| Crystal | Symmetry | Case | Functional | Lattice constant a [Å] | Lattice constant c [Å] | Density [g/cm³] | Mean distance to the nearest neighbour [Å] | Shortest distance from Te to its first shell of neighbours [Å] | Longest distance from Te to its first shell of neighbours [Å] | measured |
|---|---|---|---|---|---|---|---|---|---|---|
| TeO3 | R-3c | at 2 GPa | r2SCAN | 4.894 | 13.05 | 6.465 | 1.910 | 1.910 | 1.910 | TeO3 (R-3c) at ambient pressure: a = 4.908, c = 13.061 Å (diffraction), density = 5.07 g/cm³ |